Calculated properties

We ran r2SCAN on TaTiSi<sub>4</sub> in P2<sub>1</sub>/m, monoclinic and found that its formation energy per atom is -0.40 eV per atom.

Experiment gives ZrTiO4 (Pbcn) a formation enthalpy of -2024.1 kJ/mol (298 K). We ran LDA on ZrTiO4 in Pc (remark: doubtful: it includes the strain energy of another functional's geometry) and found that its formation energy per atom is -3.63 eV per atom.

We ran PET-OMat-S (machine-learned potential) on Ga<sub>2</sub>BaAs<sub>2</sub> in P2<sub>1</sub>/c, monoclinic and found that its formation energy per atom is -0.64 eV per atom.

When Ga<sub>2</sub>ScIn<sub>3</sub>Cu<sub>6</sub>O<sub>12</sub> in P-31m, trigonal is calculated with PBE (remark: doubtful: it includes the strain energy of another functional's geometry), the formation energy per atom is -1.34 eV per atom.

We ran LDA on Zn2In2Se3S in P4/mmm and found that its formation energy per atom is -0.46 eV per atom.

Experiment gives CsCdBr3 (P63/mmc) a formation enthalpy of -743 kJ/mol (powder, 298.1 K, solution calorimetry). We ran PET-MAD-S 1.6 (machine-learned potential) on CsNiCl3-type cesium cadmium tribromide and found that its formation energy per atom is -1.62 eV per atom.

When GaInAsSb in R3m, rhombohedral is calculated with WC (remark: doubtful: it includes the strain energy of another functional's geometry), the formation energy per atom is -0.09 eV per atom.

When a freestanding sheet of hexagonal molybdenum(IV) telluride (1 layer) is calculated with PET-OMat-S (machine-learned potential) (remark: doubtful: it includes the strain energy of another functional's geometry), the formation energy per atom is -0.28 eV per atom.

We ran MACE-MPA-0 (machine-learned potential) on Nb<sub>2</sub>Zr<sub>3</sub>HfN<sub>6</sub> in P-6m2, hexagonal and found that its formation energy per atom is -1.53 eV per atom.

As measured, ScS (Fm-3m) has a formation enthalpy of -413 kJ/mol (NaCl type, 298 K). When rock-salt ScS in Fm-3m is calculated with LDA, the formation energy per atom is -2.25 eV per atom.

When CuRu<sub>2</sub>Ti in P4/mmm, tetragonal is calculated with PBE (remark: doubtful: it includes the strain energy of another functional's geometry), the formation energy per atom is -0.12 eV per atom.

We ran MACE-MPA-0 (machine-learned potential) on GdCuAs2 in P4/nmm and found that its formation energy per atom is -0.83 eV per atom.

We ran MACE-MPA-0 (machine-learned potential) on SnZrGe<sub>2</sub>O<sub>8</sub> in P-1, triclinic and found that its formation energy per atom is -2.10 eV per atom.

In the lab, AlAs (F-43m) shows a formation enthalpy of -27 kcal/mol. When zinc-blende AlAs in F-43m is calculated with PET-OMAD-S (machine-learned potential), the formation energy per atom is -0.43 eV per atom.

We ran r2SCAN on TiZrBa<sub>2</sub>O<sub>6</sub> in Fm-3m, cubic and found that its formation energy per atom is -3.51 eV per atom.

In the lab, La2O3 (hexagonal, P-3m1) shows a formation enthalpy of -428.7 kcal/mol (298.15 K). We ran PBE on cubic lanthanum sesquioxide in Ia-3, cubic (remark: doubtful: it includes the strain energy of another functional's geometry) and found that its formation energy per atom is -3.43 eV per atom.

We ran PET-OMat-S (machine-learned potential) on NiPd<sub>2</sub>PtSi<sub>4</sub> in Pm, monoclinic and found that its formation energy per atom is -0.54 eV per atom.

When HfTaTi2Ge4Si4 in C222 is calculated with PBEsol, the formation energy per atom is -0.53 eV per atom.

When Gd2O3 (Ia-3) is measured, the formation enthalpy is -433.9 kcal/mol (298 K, combustion calorimetry). When gadolinium sesquioxide in Ia-3, cubic is calculated with PBEsol, the formation energy per atom is -3.54 eV per atom.

When Ge<sub>2</sub>Si in I-4m2, tetragonal is calculated with SCAN (remark: doubtful: it includes the strain energy of another functional's geometry), the formation energy per atom is 0.03 eV per atom.

Measurements on PtSi (Pnma) find a formation enthalpy of -120 kJ/mol (298.15 K). We ran optB86b-vdW on orthorhombic platinum monosilicide in Pnma, orthorhombic (remark: doubtful: it includes the strain energy of another functional's geometry) and found that its formation energy per atom is -0.64 eV per atom.

We ran PBE on monoclinic wolframite scandium orthoniobate (remark: doubtful: it includes the strain energy of another functional's geometry) and found that its formation energy per atom is -3.10 eV per atom.

When Na<sub>3</sub>KSe<sub>2</sub> in P-4m2, tetragonal is calculated with PBE, the formation energy per atom is -1.05 eV per atom.

When trigonal Ge3SSeTe in P3m1 is calculated with PBEsol, the formation energy per atom is -0.20 eV per atom.

When AlGaAsSb in P3m1, trigonal is calculated with PBE, the formation energy per atom is -0.22 eV per atom.

When Rb2Cd8As5P in Pm is calculated with PBE, the formation energy per atom is -0.24 eV per atom.

When GaAl<sub>3</sub>Te<sub>4</sub> in I-42m, tetragonal is calculated with LDA, the formation energy per atom is -0.12 eV per atom.

We ran SevenNet-l3i5 (machine-learned potential) on a freestanding sheet of Sn<sub>2</sub>TiZrSe<sub>8</sub> in P2/m, monoclinic (1 layer) (remark: doubtful: it includes the strain energy of another functional's geometry) and found that its formation energy per atom is -0.78 eV per atom.

We ran PBE on Pd<sub>2</sub>CaAs<sub>2</sub> in I4/mmm, tetragonal and found that its formation energy per atom is -0.73 eV per atom.

We ran PBEsol on T2-V<sub>5</sub>B<sub>2</sub>Si and found that its formation energy per atom is -0.73 eV per atom.

We ran MACE-MPA-0 (machine-learned potential) on Ti<sub>3</sub>AgCuTeP<sub>6</sub>O<sub>24</sub> in R3, rhombohedral and found that its formation energy per atom is -2.33 eV per atom.

We ran PET-OMat-S+D3(BJ) (machine-learned potential) on HgCd<sub>2</sub>Mg<sub>2</sub>Te<sub>5</sub> in C2, monoclinic and found that its formation energy per atom is -0.48 eV per atom.